Q: What does r²SCAN give for ZnBeO2 (I-42d)?
A: The shear modulus is 89 GPa and the Young's modulus of elasticity is 229 GPa.

Q: What does r2SCAN+rVV10 give for the (101) surface of Na2Ga2GeS6 (Fdd2)?
A: The surface energy γ is 0.50 J/m^2.

Task: estimate the r²SCAN result for tetragonal lithium boron nitride (Li<sub>3</sub>BN<sub>2</sub>) (P4<sub>2</sub>/mnm, #136).
Answer: net magnetization 0.00 Bohr magnetons per atom

Task: estimate the r2SCAN+rVV10 result for tetragonal GaCaN (P4/nmm, #129).
Answer: net magnetization 0.00 Bohr magnetons per atom

Q: What does derived from AMSET without the carriers' screening of phonons (r2SCAN's bands fitted to HSE06's, with spin-orbit coupling), and from the phonons' Boltzmann equation (r2SCAN) give for orthorhombic SnCa<sub>3</sub>F<sub>2</sub> (Pnma, #62) (temperature: 600, bands: hse06, carriers: holes, doping: 19)?
A: The ZT_max (p-type, T = 600 K, κ<sub>ph</sub> scaled from 300 K) is 0.159.

Q: What does derived from Eliashberg theory (on r2SCAN's linear response, with PBEsol's spin-orbit correction) give for AuSb2 (Pa-3)?
A: The superconducting thermodynamic critical field B<sub>c</sub> at T = 0 K is 1 mT.

Q: What does Eliashberg theory (on r2SCAN's linear response, with PBEsol's spin-orbit correction) give for tetragonal Zr<sub>2</sub>HfSi<sub>2</sub> (P4/mbm, #127) (spin-orbit: if heavy)?
A: The isotropic Eliashberg T<sub>c</sub> is 0.0 K, the anisotropic Eliashberg T<sub>c</sub> (r2SCAN, with any spin-orbit correction) is 0.1 K, the electron-phonon coupling strength is 0.35, the α²F-weighted log-average phonon energy from r2SCAN, including any correction for SOC is 18.5 meV, the linear specific heat coefficient γ<sub>el</sub> (r2SCAN, incl. any SOC correction) is 11.14 mJ/(mol K²) and the product λ⟨ω²⟩ of EPC constant and mean square phonon frequency in r2SCAN, with any SOC correction is 180 meV².

Q: What does HSE give for cubic ZnMg<sub>3</sub>S<sub>4</sub> (P-43m, #215)?
A: The net magnetization is 0.00 Bohr magnetons per atom.

Q: What does r²SCAN give for a monoclinic GaMgF<sub>5</sub>(10-1) slab (C2/c, #15)?
A: The surface energy γ is 0.61 J/m^2.

Q: What does r2SCAN+rVV10 give for trigonal Bi<sub>2</sub>Mg<sub>2</sub>Ca (P-3m1, #164)?
A: The E<sub>f</sub> is -0.70 eV atom⁻¹.

Q: What does GGA-PBEsol give for hexagonal V<sub>4</sub>SiN<sub>3</sub> (P6<sub>3</sub>/mmc, #194)?
A: The density is 5.84 g/cm³, the decomposition energy ΔE<sub>d</sub> (compound minus competing phases) is 164 meV per atom and the DOS(E<sub>F</sub>) is 0.67 per eV per atom.

Task: estimate the HSE result for rhombohedral Nb<sub>3</sub>TiO<sub>6</sub> (R-3, #148) (remark: without LO-TO splitting).
Answer: top zone-centre optical mode 767 cm-1

Q: What does r2SCAN+U give for K2NaCuF6 (Fm-3m)?
A: The shear modulus is 31 GPa and the Young's modulus of elasticity is 78 GPa.

Q: What does r2SCAN+U give for FeVSbO6 (P42nm)?
A: The shear modulus is 114 GPa and the Young's modulus of elasticity is 293 GPa.

Experiment gives In (I4/mmm) a work function of 4.12 eV.
Q: What does r²SCAN give for the (100) face of tetragonal indium (In) (I4/mmm, #139)?
A: The work function is 3.93 eV.

Q: What does r2SCAN+rVV10 give for Si2(CN2)N2 (Aea2)?
A: The E<sub>f</sub> is -0.80 eV atom⁻¹.